First-principles data

monoclinic NbSi3C4 in Pm, #6, neutral silicon vacancy defect (site 4 of 6), 32-atom simulation cell by GFN1-xTB (tight binding) → density of states within about 0.4 eV of the Fermi energy 0.392 states/eV per atom
tetragonal tungsten molybdenum silicide W3Mo2Si10 in I4/mmm, #139 by HSE06 → density of states within about 0.4 eV of the Fermi energy 0.064 states/eV per atom
hexagonal hafnium indium nitride Hf2InN in P63/mmc, #194, hafnium-site niobium, on 1 of 16 sublattice sites by r²SCAN → density of states within about 0.4 eV of the Fermi energy 0.341 states/eV per atom
rhombohedral SrLaTeSe in R3m, #160, neutral selenium-on-tellurium antisite, 28-atom simulation cell by r²SCAN+D3(BJ)-ATM → density of states within about 0.4 eV of the Fermi energy 0.461 states/eV per atom
MnS2, As substituting for S in a sheet, 1 in 24 by PBEsol (remark: doubtful: the moment doesn't fit the electron count, so bands are partly filled on this k-mesh) → density of states within about 0.4 eV of the Fermi energy 0.387 states/eV per atom, electron spin polarization in an energy window around EF -29.31 %, total spin magnetic moment of the cell 31.87 μB, largest local magnetic moment (spin contribution) 2.583 μB
monoclinic intermetallic MgBi2 in C2/m, #12, neutral bismuth vacancy defect (12-fold site), 36-atom simulation cell by HSE06 (remark: doubtful: the cells may differ in a second way, such as a distortion that only some of them made, so their differences needn't come from the stated change) → density of states within about 0.4 eV of the Fermi energy 0.331 states/eV per atom
TiRu4Al3 in I4/mmm, Pt substituting for Ru, 1 in 16 by HSE12 → density of states within about 0.4 eV of the Fermi energy 0.410 states/eV per atom
tetragonal intermetallic Nb6WPt in I4/mmm, #139, neutral niobium vacancy defect (14-fold site), 32-atom simulation cell by PBEsol → density of states within about 0.4 eV of the Fermi energy 0.895 states/eV per atom
hexagonal TiMoS2Te2 in P-6m2, #187, molybdenum-site tungsten, on 1 of 4 sublattice sites by r²SCAN+rVV10 → density of states within about 0.4 eV of the Fermi energy 0.593 states/eV per atom, electron spin polarization in an energy window around EF 8.70 %, total spin magnetic moment of the cell 0.450 μB, largest local magnetic moment (spin contribution) 0.115 μB
NbW3S7Te in P3m1, neutral S vacancy (site 1 of 7), 36-atom cell by GFN1-xTB (tight binding) → density of states within about 0.4 eV of the Fermi energy 0.300 states/eV per atom
monoclinic titanium cobalt nickel silicide TiCoNi2Si2 in P21/m, #11, neutral nickel vacancy defect (4-fold site), 24-atom simulation cell by r²SCAN-L → density of states within about 0.4 eV of the Fermi energy 0.695 states/eV per atom
K2WCl4Br2 in I4/m by PBEsol (remark: doubtful: the cells may be in different spin or electronic states, so their differences needn't come from the stated change) → density of states within about 0.4 eV of the Fermi energy 0.793 states/eV per atom
LaRhSn3 in I4mm, neutral B interstitial, 25-atom cell by LDA → density of states within about 0.4 eV of the Fermi energy 0.428 states/eV per atom
rhombohedral intermetallic PdNi3Ga3Al in R3, #146, neutral nickel-on-aluminum antisite, 32-atom simulation cell by LDA → density of states within about 0.4 eV of the Fermi energy 0.502 states/eV per atom
rhombohedral intermetallic La2Co3Ir in R-3m, #166 by r²SCAN → density of states within about 0.4 eV of the Fermi energy 1.256 states/eV per atom, highest Gamma-point phonon wavenumber of the calculated cell 207.6 cm⁻¹
L12 Fe3Ga in Pm-3m, #221 by r²SCAN+rVV10 → density of states within about 0.4 eV of the Fermi energy 0.439 states/eV per atom, electron spin polarization in an energy window around EF -45.80 %, largest local magnetic moment (spin contribution) 2.578 μB; vs experiment: Fe3Ga (Fm-3m): ordered moment 2.5 μB (for Fe)
trigonal Ta2Sn3SSe9 in P3m1, #156 by r²SCAN+D3(BJ) → density of states within about 0.4 eV of the Fermi energy 0.277 states/eV per atom
monoclinic Y6C3Se2 in C2/m, #12, neutral interstitial boron atom, 33-atom simulation cell by PBEsol → density of states within about 0.4 eV of the Fermi energy 0.445 states/eV per atom
tetragonal intermetallic Mg3HfZr12 in P4/mmm, #123, neutral magnesium-on-zirconium antisite (site 5 of 5), 32-atom simulation cell by HISS → density of states within about 0.4 eV of the Fermi energy 0.831 states/eV per atom
monoclinic lanthanum iridium palladium telluride La4IrPdTe2 in P2/m, #10, neutral tellurium vacancy defect (site 1 of 2), 32-atom simulation cell by optB88-vdW → density of states within about 0.4 eV of the Fermi energy 0.647 states/eV per atom
tetragonal yttrium nickel copper arsenide Y2Ni4CuAs3 in P-4m2, #115, neutral yttrium self-interstitial, 30-atom simulation cell by HISS → density of states within about 0.4 eV of the Fermi energy 0.301 states/eV per atom
VPd6In in P4/mmm, Ti substituting for V, 1 in 4 by TM → density of states within about 0.4 eV of the Fermi energy 0.611 states/eV per atom, electron spin polarization in an energy window around EF 17.97 %, total spin magnetic moment of the cell 1.582 μB, largest local magnetic moment (spin contribution) 0.935 μB
MoSi7C8 in P3m1, In substituting for Si (site 4 of 7), 4.76% In by rMS-RPBEl → density of states within about 0.4 eV of the Fermi energy 0.162 states/eV per atom
cubic palladium copper antimonide PdCu4Sb in F-43m, #216, neutral copper vacancy defect, 24-atom simulation cell by PBEsol → density of states within about 0.4 eV of the Fermi energy 0.439 states/eV per atom
orthorhombic Ga4NPAs2 in Pmm2, #25 by MGGAC (remark: doubtful: the average over energy may be far from the value at the Fermi level itself, and can even change the other way) → density of states within about 0.4 eV of the Fermi energy 0.017 states/eV per atom
hexagonal titanium tungsten niobium selenide TiW2NbSe8 in P-6m2, #187, tungsten-site molybdenum, on 1 of 8 sublattice sites by r²SCAN+rVV10 (remark: doubtful: the cells may differ in a second way, such as a distortion that only some of them made, so their differences needn't come from the stated change) → density of states within about 0.4 eV of the Fermi energy 0.317 states/eV per atom
rhombohedral niobium gold nitride Nb3AuN in R-3m, #166, gold-site indium, on 1 of 7 sublattice sites by HSE06 → density of states within about 0.4 eV of the Fermi energy 0.593 states/eV per atom
tetragonal intermetallic TiPd2 in I4/mmm, #139, titanium-site copper, on 1 of 9 sublattice sites by HLE17 → density of states within about 0.4 eV of the Fermi energy 0.701 states/eV per atom
kotulskite (palladium monotelluride), palladium-site bismuth, 12.5% Bi substitution by MS1 → density of states within about 0.4 eV of the Fermi energy 0.532 states/eV per atom
triclinic intermetallic PtAgCu8Al2 in P1, #1, silver-site indium, on 1 of 4 sublattice sites by LDA → density of states within about 0.4 eV of the Fermi energy 0.294 states/eV per atom
C15 PuRh2, rhodium-site palladium, on 1 of 16 sublattice sites by PBEsol → density of states within about 0.4 eV of the Fermi energy 2.210 states/eV per atom, electron spin polarization in an energy window around EF 76.32 %, total spin magnetic moment of the cell 38.72 μB, largest local magnetic moment (spin contribution) 4.802 μB
tetragonal calcium iron nickel silicide CaFeNiSi2 in I-4m2, #119, iron-site zinc, on 1 of 5 sublattice sites by PBEsol → density of states within about 0.4 eV of the Fermi energy 0.595 states/eV per atom